DFT results

Compound  Symmetry  System  experiment  Method  Ionization energy [eV]
tetragonal zircon BiVO4  I41/amd  (100) surface  -  r²SCAN  7.7
tungsten trioxide(100) surface  C2  -  -  r²SCAN  8.1
PdK2P2(110) surface  Cmcm  -  -  r2SCAN+rVV10  1.8
Te2Se(100) surface  C2  -  -  r²SCAN  5.0
NaZnMoO5H(100) surface  Pnma  -  -  r2SCAN+rVV10  6.9
Mg3Sb2Se6(001) surface  C2/m  -  -  r²SCAN  4.7
LiLu2O5B(201) surface  Pbam  -  -  r²SCAN  5.5
Be2Si2C3  P42/nmc  (001) surface  -  r²SCAN  3.3
strontium titanate(11-20) surface  R3c  -  SrTiO3 (cubic perovskite, Pm-3m): ionisation energy = 7.5 eV ((001) face, photoelectron spectroscopy)  r²SCAN  6.5
AlBe3AsTe3(110) surface  Pmn21  -  -  r²SCAN  5.5
WSn3O6(010) surface  P-1  -  -  r²SCAN  5.6
Ti3Sc4O12(10-4) surface  P-1  -  -  r²SCAN  6.7
Ba2Re2O9  P212121  (101) surface  -  GGA-PBEsol  5.9
AlGe8Sb(010) surface  Pmn21  -  -  r2SCAN+rVV10  4.5
h-boron nitride(0001) surface  P63/mmc  -  -  r2SCAN+rVV10  6.1
CdMg2Ag2Se4(10-17) surface  R-3m  -  -  r2SCAN+rVV10  5.5